Computed values

| Crystal | Space group | Case | Functional | Remark | Result | expt. |
|---|---|---|---|---|---|---|
| TiSiC2 | #160 | -1% [0001] uniaxial strain | PET-OMat-S (machine-learned potential) | - | lowest q = 0 optical phonon frequency ν_opt (minus sign if imaginary) 152.6 cm^-1 | - |
| AlInAsSb | #25 | +3.6% [001] uniaxial strain | PBE+D3(BJ) | - | lowest q = 0 optical phonon frequency ν_opt (minus sign if imaginary) 53.79 cm^-1 | - |
| Ga2Y3N5 | #166 | - | MACE-MPA-0 (machine-learned potential) | - | lowest q = 0 optical phonon frequency ν_opt (minus sign if imaginary) -229.0 cm^-1 | - |
| Li2CsCl3 | #63 | - | PET-MAD-S 1.6 (machine-learned potential) | - | lowest q = 0 optical phonon frequency ν_opt (minus sign if imaginary) 31.08 cm^-1 | - |
| B2AsSb | #115 | (001) in-plane biaxial strain of +2% | MACE-MPA-0+D3(BJ) (machine-learned potential) | - | lowest q = 0 optical phonon frequency ν_opt (minus sign if imaginary) 128.5 cm^-1 | - |
| W3MoO12 | P4 | -1% biaxial strain in the (001) plane | PET-OMAD-S (machine-learned potential) | - | lowest q = 0 optical phonon frequency ν_opt (minus sign if imaginary) -93.21 cm^-1 | - |
| Ba2H3NO6 | #189 | (0001) in-plane biaxial strain of +1.2% | DFT-PBEsol | - | lowest q = 0 optical phonon frequency ν_opt (minus sign if imaginary) -45.58 cm^-1; mean high-frequency relative permittivity 2.949; mean long-wavelength refractive index 1.717; birefringence (ne − no) -0.052 | unstrained Ba2H3NO6 (P-62m): size of the birefringence 0.08 (at 589.6 nm, retardation in a polarizing microscope) |
| PbTiO2Se | P4/mmm | - | MACE-MPA-0 (machine-learned potential) | - | lowest q = 0 optical phonon frequency ν_opt (minus sign if imaginary) -358.5 cm^-1 | - |
| marcasite-type OsP2 | Pnnm | -2% uniaxial strain along [100] | DFT-PBEsol | - | lowest q = 0 optical phonon frequency ν_opt (minus sign if imaginary) 157.7 cm^-1 | - |
| PdPtNi2 | #47 | - | EAM (force field) | - | lowest q = 0 optical phonon frequency ν_opt (minus sign if imaginary) 82.22 cm^-1 | - |
| CuAgN | #194 | - | DFT-PBEsol | - | lowest q = 0 optical phonon frequency ν_opt (minus sign if imaginary) 16.43 cm^-1 | - |
| GeTiO4 | Cmmm | - | DFT-PBEsol | doubtful | lowest q = 0 optical phonon frequency ν_opt (minus sign if imaginary) 118.5 cm^-1 | - |
| SnZnSe2 | P4mm | - | rev-vdW-DF2 | - | lowest q = 0 optical phonon frequency ν_opt (minus sign if imaginary) 41.82 cm^-1 | - |
| VS2 | #164 | - | vdW-DF-cx | - | lowest q = 0 optical phonon frequency ν_opt (minus sign if imaginary) 245.3 cm^-1 | - |
| 3C-SiC | #216 | (001) in-plane biaxial strain of +1.5% | DFT-PBEsol | - | lowest q = 0 optical phonon frequency ν_opt (minus sign if imaginary) 766.4 cm^-1; mean high-frequency relative permittivity 7.132; mean long-wavelength refractive index 2.671; birefringence (ne − no) -0.021 | unstrained SiC (3C, F-43m): electronic permittivity 6.52 (index squared extrapolated to zero photon energy, refractive index extrapolation); unstrained SiC (hexagonal (synthetic moissanite), P63mc): size of the birefringence 0.043 (single crystal, at 589 nm); unstrained SiC (β, F-43m): refractive index 2.647 (at 589 nm) |
| CdLi2SiSe4 | #82 | - | MACE-MPA-0 (machine-learned potential) | - | lowest q = 0 optical phonon frequency ν_opt (minus sign if imaginary) 58.57 cm^-1 | - |
| BaHfNCl | R3m | - | PET-MAD-S 1.6 (machine-learned potential) | - | lowest q = 0 optical phonon frequency ν_opt (minus sign if imaginary) 90.40 cm^-1 | - |
| CoCuAl2 | P4/mmm | at 2 GPa | DFT-PBE | - | lowest q = 0 optical phonon frequency ν_opt (minus sign if imaginary) 154.1 cm^-1 | - |
| NiIr2HfSi4 | #6 | - | PET-OMat-S (machine-learned potential) | - | lowest q = 0 optical phonon frequency ν_opt (minus sign if imaginary) 66.19 cm^-1 | - |
| VWHf2O8 | #65 | - | DFT-PBEsol | - | lowest q = 0 optical phonon frequency ν_opt (minus sign if imaginary) 68.79 cm^-1 | - |
| K4I3Cl | Pm-3m | - | PET-MAD-S 1.6+D3(BJ) (machine-learned potential) | - | lowest q = 0 optical phonon frequency ν_opt (minus sign if imaginary) 28.25 cm^-1 | - |
| NiCoSi4 | #123 | (001) in-plane biaxial strain of -4.5% | DFT-PBEsol | - | lowest q = 0 optical phonon frequency ν_opt (minus sign if imaginary) 213.3 cm^-1 | - |
| GaInSe2 | - | nanosheet, +1% uniaxial strain along the shortest lattice vector | PET-OMat-S+D3(BJ) (machine-learned potential) | - | lowest q = 0 optical phonon frequency ν_opt (minus sign if imaginary) 41.54 cm^-1 | - |
| Sn5C4Ge | #160 | - | PET-MAD-S 1.6 (machine-learned potential) | - | lowest q = 0 optical phonon frequency ν_opt (minus sign if imaginary) 40.47 cm^-1 | - |
| Bi2SrO6 | #162 | - | MACE-MPA-0 (machine-learned potential) | - | lowest q = 0 optical phonon frequency ν_opt (minus sign if imaginary) 79.52 cm^-1 | - |
| rutile GeO2 | - | - | PET-MAD-S 1.6 (machine-learned potential) | - | lowest q = 0 optical phonon frequency ν_opt (minus sign if imaginary) 169.4 cm^-1 | - |
| Bi2S3 | R-3m | - | PET-OMat-S+D3(BJ) (machine-learned potential) | - | lowest q = 0 optical phonon frequency ν_opt (minus sign if imaginary) 41.62 cm^-1 | - |
| Al7Ni | #139 | - | PET-OMAD-S (machine-learned potential) | - | lowest q = 0 optical phonon frequency ν_opt (minus sign if imaginary) 75.65 cm^-1 | - |
| MoWS4 | - | nanosheet, in-plane strain: +1%, biaxial | Stillinger-Weber (force field) | - | lowest q = 0 optical phonon frequency ν_opt (minus sign if imaginary) 140.7 cm^-1 | - |
| Cr2CO | #166 | - | PET-OMat-S (machine-learned potential) | not the ground state | lowest q = 0 optical phonon frequency ν_opt (minus sign if imaginary) 202.3 cm^-1 | - |
| PbSi4C5 | #160 | - | PET-OMat-S (machine-learned potential) | - | lowest q = 0 optical phonon frequency ν_opt (minus sign if imaginary) 72.16 cm^-1 | - |
| Ga2Co6Mn3Ge | #164 | - | MACE-MPA-0 (machine-learned potential) | - | lowest q = 0 optical phonon frequency ν_opt (minus sign if imaginary) 93.45 cm^-1 | - |